{"compound": "SnPbNF", "system": "2D sheet, both in-plane lattice constants changed by +2.4%", "method": "WC", "remark": "doubtful: it relaxed to a cell whose proportions differ from the given one's by over 8%", "D(E) averaged from about 0.2 eV below to about 0.2 eV above EF [states/eV per atom]": 0.488, "energy relative to the unstrained structure [meV/atom]": 6.138, "avg. in-plane σ2D (tension > 0) [N/m]": 1.047}
{"compound": "hexagonal Ga₂SeS", "space_group": "P-6m2", "system": "under biaxial strain of -1.5% in the (0001) plane, other dimensions fixed", "method": "PET-OMat-S+D3(BJ) (machine-learned potential)", "remark": "without LO-TO splitting", "highest phonon wavenumber at q = 0 (without LO–TO splitting) [cm-1]": 349, "experiment": "unstrained GaSe0.5S0.5 (alloy, layered hexagonal, P63/mmc): highest zone-centre phonon 340 cm⁻¹ (Raman spectroscopy)"}
{"compound": "trigonal AlScN₂", "space_group": "P3m1", "system": "pressurized to 8 GPa", "method": "DFT-PBE", "volumetric change [%]": -4.634}
{"compound": "rhombohedral GeSi₃", "space_group": "R3m", "system": "-1% equibiaxial strain in (0001)", "method": "DFT-PBEsol", "wavenumber of the lowest-lying optical phonon at the Brillouin zone centre (negative if imaginary) [cm-1]": 88.02}
{"compound": "orthorhombic InB₃N₃Sb", "space_group": "Pmm2", "method": "PBE+D3(BJ)", "average volume per atom [Å^3/atom]": 19}
{"compound": "orthorhombic WHfSiGe", "space_group": "Pmmm", "method": "DFT-r2SCAN", "calculated bandgap [eV]": 0.0}
{"compound": "wurtzite BeTe", "system": "+1.5% equibiaxial strain in (0001)", "method": "GW (G0W0 from PBEsol)", "calculated bandgap [eV]": 3.0, "experiment": "unstrained BeTe (zincblende, F-43m): band gap 2.7 eV"}
{"compound": "hexagonal Zn₅La", "space_group": "P6/mmm", "system": "under biaxial strain of -2.4% in the (0001) plane, other dimensions fixed", "method": "DFT-PBEsol", "D(E) averaged from about 0.2 eV below to about 0.2 eV above EF [states/eV per atom]": 0.360, "mean in-plane normal stress in the tension-positive convention [GPa]": -5.322}
{"compound": "cubic BiZrBaNaO₆", "space_group": "F-43m", "method": "DFT-r2SCAN", "average volume per atom [Å^3/atom]": 14}
{"compound": "trigonal Mo₃TaN₄", "space_group": "P-3m1", "method": "WC", "calculated bandgap [eV]": 0.0}
{"compound": "monoclinic InGa₃O₆", "space_group": "Cm", "system": "pressurized to 4 GPa", "method": "DFT-PBE", "average volume per atom [Å^3/atom]": 11}
{"compound": "trigonal ZnCdMg₂O₄", "space_group": "P3m1", "method": "PET-OMat-S (machine-learned potential)", "average volume per atom [Å^3/atom]": 13}